{"formula": "NbCoNiSi2", "sg": "I-4m2", "xc": "HSE12", "calculated electronic band gap [eV]": 0.00}
{"formula": "Al2BaO4", "sg": "P6322", "case": "+5.4% shear strain between [1-100] and [0001]", "xc": "r²SCAN+D3(BJ)-ATM", "E_strain [meV per atom]": 4.593, "τ [GPa]": 1.905}
{"formula": "Ca2Na2AsP", "sg": "P-4m2", "xc": "LDA", "remark": "doubtful", "hole effective mass (harmonic mean over directions) [mₑ]": 2.415}
{"formula": "In3Ga3As4Sb2", "sg": "P3m1", "xc": "PBEsol", "ΔH_f [eV atom⁻¹]": -0.15}
{"formula": "Ge2S3", "sg": "R-3", "case": "-2% uniaxial strain along [0001]", "xc": "r²SCAN+rVV10", "volume per atom [A^3/atom]": 20.9}
{"formula": "TiSrBaSeS3", "sg": "P21", "xc": "MACE-MPA-0 (machine-learned potential)", "remark": "doubtful: the cell and its end members may not have kept one structure", "formation energy referenced to the P21/m phases of BaSrTiS4 and BaSrTiSe4 [meV per atom]": 3.929}
{"formula": "NaGaAs", "sg": "C2/m", "case": "-3% biaxial strain in the (001) plane", "xc": "HSE06", "distance from arsenic to the furthest atom in its first coordination sphere [angstrom]": 3.068, "strain along the (001) plane normal [%]": 2.808}
{"formula": "Ba3BeN2O", "sg": "P4/mmm", "xc": "r2SCAN", "ΔH_f [eV atom⁻¹]": -1.39}
{"formula": "α-Ca", "xc": "HSEsol", "calculated electronic band gap [eV]": 0.00, "measured": "band gap 0 eV (a metal, no gap)"}
{"formula": "Ga2Sb", "sg": "P63/mmc", "xc": "SCAN", "remark": "doubtful", "DOS within ~0.2 eV of E_F [states/eV per atom]": 0.413}
{"formula": "Ga4InMgS8", "sg": "F-43m", "xc": "PBEsol", "remark": "without LO-TO splitting", "top zone-centre optical mode [cm⁻¹]": 372}
{"formula": "InCd2CuSe4", "sg": "Cm", "xc": "HISS", "calculated minimum direct band gap [eV]": 1.189, "measured": "InCd2CuSe4 (alloy, F-43m): band gap 1.05 eV"}
{"formula": "Ga4AlAs3N2", "sg": "C2", "xc": "r2SCAN", "calculated density [g/cm3]": 5.403, "mean NN distance [angstrom]": 2.110, "a-axis lattice constant [angstrom]": 11.35, "lattice parameter b [angstrom]": 5.187, "cell length c [angstrom]": 8.126, "lattice angle β of the conventional cell [°]": 134.1}
{"formula": "In2AlGaSbAs3", "sg": "Pmm2", "xc": "HSE06", "ΔH_f [eV atom⁻¹]": -0.37}
{"formula": "Ti3ZrHf2N6", "sg": "C2/m", "case": "at 6 GPa", "xc": "PBEsol", "volume per atom [A^3/atom]": 10.2}
{"formula": "YIr2Ga2", "sg": "I4/mmm", "xc": "OFR2", "ΔH_f [eV atom⁻¹]": -0.75}
{"formula": "Ta2O5", "sg": "Cmmm", "case": "started as P2/m", "xc": "PBEsol", "ΔH_f [eV atom⁻¹]": -2.88, "measured": "Ta2O5 (β, orthorhombic): formation enthalpy -2047.3 kJ/mol"}
{"formula": "hcp Al", "sg": "P63/mmc", "xc": "r2SCAN", "remark": "without LO-TO splitting", "top zone-centre optical mode [cm⁻¹]": 338}
{"formula": "Ba2SrSiO5", "sg": "I4/mcm", "xc": "SG4", "mean high-frequency relative permittivity": 3.765, "long-wavelength index of refraction (isotropic average)": 1.940, "n_e − n_o": -0.030}
{"formula": "MoCr2Nb2Ta", "sg": "Cmmm", "case": "-1.2% biaxial strain in the (010) plane", "xc": "SCAN", "DOS within ~0.2 eV of E_F [states/eV per atom]": 0.738}
{"formula": "rock-salt SnTe", "case": "-2.25% uniaxial strain along [001], other dimensions held", "xc": "r2SCAN", "calculated electronic band gap [eV]": 0.00, "measured": "unstrained SnTe (rock salt, Fm-3m): band gap 0.18 eV"}
{"formula": "KRbS5", "sg": "Cm", "xc": "HSE06", "calculated electronic band gap [eV]": 2.60}
{"formula": "InAuLaSr", "sg": "F-43m", "xc": "vdW-DF", "volume per atom [A^3/atom]": 31.2}
{"formula": "Al3GaN3As", "sg": "Pm", "case": "-0.8% uniaxial strain along [100]", "xc": "r2SCAN", "remark": "without LO-TO splitting", "top zone-centre optical mode [cm⁻¹]": 729}
{"formula": "InSbS4", "sg": "C2/m", "xc": "r2SCAN", "ΔH_f [eV atom⁻¹]": -0.41}
{"formula": "AgPS", "sg": "Pnma", "xc": "LDA", "wavenumber of the lowest-lying optical phonon at the Brillouin zone centre (negative if imaginary) [cm⁻¹]": 16.46}
{"formula": "MgCa3AsSe2Cl", "sg": "Immm", "xc": "HSE06", "calculated electronic band gap [eV]": 2.18}
{"formula": "Bi4S3O4", "sg": "Amm2", "xc": "PBEsol", "remark": "without LO-TO splitting", "top zone-centre optical mode [cm⁻¹]": 441}
{"formula": "FeP2", "sg": "I4/mcm", "xc": "TM", "volume per atom [A^3/atom]": 11.5}
{"formula": "BeAg2TiS4", "sg": "I-42m", "xc": "HSE06", "calculated minimum direct band gap [eV]": 2.311}
{"formula": "RbNa2Sc3Se6", "sg": "Cm", "xc": "r2SCAN", "volume per atom [A^3/atom]": 25.2}
{"formula": "VNaCl6", "sg": "R-3", "xc": "r2SCAN", "remark": "doubtful: two programs disagree under PBEsol", "a-axis lattice constant [angstrom]": 10.35}